Simulation summary

Crystal	Symmetry	Method	Result	measured
monoclinic CaThTa2O8	P2	r²SCAN	theoretical band gap 4.60 eV	-
triclinic NaFe4S4	P1	r2SCAN+rVV10	largest atomic moment 3.07 μB; magnetisation 0.00 T; lead of parallel spins over the best other order -156 meV per magnetic atom	-
trigonal CdAsBr2	P-3m1	r2SCAN+rVV10	volume 27.6 Å³ per atom	-
tetragonal ordered Cs0.5Na0.5Co2As2	I4mm	r²SCAN	volume 20.5 Å³ per atom	-
rhombohedral Zr3N3SeCl	R-3m	r2SCAN+rVV10	volume 16.0 Å³ per atom	-
MgBe2S4	P21/c	r²SCAN	magnetic moment 0.00 μB per atom	-
monoclinic ordered LaI2.25Br0.75	Pm	HSE	theoretical least direct gap 2.73 eV	-
ideal β-cristobalite beryllium fluoride	-	r²SCAN	density 1.73 g/cm³; cohesive energy 5.33 eV/atom	cohesive energy = 359.4 kcal/mol (β-cristobalite); BeF2 (amorphous): density = 1.986 g/cm³ (298 K)
hexagonal Ni6BAs2	P-62m	r²SCAN	density 8.73 g/cm³; cohesive energy 4.70 eV/atom; states at Fermi level 0.25 per eV per atom	-
triclinic PbLu2F8	P-1	HSE	volume 13.3 Å³ per atom	-
hexagonal RuRh2B3	P6_3/mmc	r²SCAN	density 9.26 g/cm³; energy above competing phases 40 meV/atom; cohesive energy 6.33 eV/atom; states at Fermi level 0.29 per eV per atom	-
monoclinic Mn4Al5Cr3O16	P2/m	r2SCAN+U	largest atomic moment 4.02 μB; magnetisation 0.00 T; lead of parallel spins over the best other order -28 meV per magnetic atom	-
MgZnTe2	I-42d	r2SCAN+rVV10	volume 30.7 Å³ per atom	-
cubic Li3Y3Sb4	I-43d	r2SCAN+rVV10	theoretical band gap 0.52 eV	-
monoclinic Mn(OH)3·H2O	Pc	r2SCAN+rVV10	volume 7.0 Å³ per atom	-
monoclinic RbTlAu2I4	P2/m	r2SCAN+rVV10	density 6.44 g/cm³; energy above competing phases 72 meV/atom; cohesive energy 2.66 eV/atom	-
tetragonal sodium thiophosphate	-	GGA-PBE	magnetic moment 0.00 μB per atom	-
tetragonal NiTiN	P4/nmm	r²SCAN	magnetic moment 0.00 μB per atom	-
C49 titanium disilicide	-	r²SCAN	volume 14.2 Å³ per atom	TiSi2 (Fddd): volume = 14.14 Å³/atom (diffraction)
tetragonal Cu2FeSiS4	P-4m2	r²SCAN	formation energy -0.42 eV per atom	-
tetragonal Ti5Os3Cu4	P4/mmm	GGA-PBE	formation energy -0.42 eV per atom	-
tetragonal Be9B2C2	P4/mmm	r2SCAN+rVV10	magnetic moment 0.00 μB per atom	-
tetragonal CsMnSbO4	P4/nmm	r2SCAN+U	density 5.78 g/cm³; energy above competing phases 81 meV/atom	-
Hg2CdF6	P-62m	r2SCAN+rVV10	formation energy -1.95 eV per atom	-
tetragonal (PCl4)(ICl2)	P-42_1m	r2SCAN+D4	formation energy -0.69 eV per atom	-
orthorhombic BeCN2	Fdd2	r²SCAN	magnetic moment 0.00 μB per atom	-
orthorhombic lithium chromium oxide	Cmc2_1	r²SCAN	density 4.26 g/cm³; energy above competing phases 32 meV/atom; cohesive energy 5.08 eV/atom	-
tetragonal K2CuTaSe4	P-42m	HSE	theoretical least direct gap 3.01 eV; density 2.82 g/cm³; energy above competing phases 43 meV/atom	-
orthorhombic Fe2MnSn	Cmcm	r²SCAN	volume 14.6 Å³ per atom	-
tetragonal Fe2CoB	I-4	r²SCAN	magnetic moment 1.59 μB per atom	-
orthorhombic Li3AuO2	Ibam	r²SCAN	electronic permittivity by r2SCAN 5.56	-
rhombohedral LiNiP3O9	R3	r2SCAN+U	density 2.53 g/cm³	-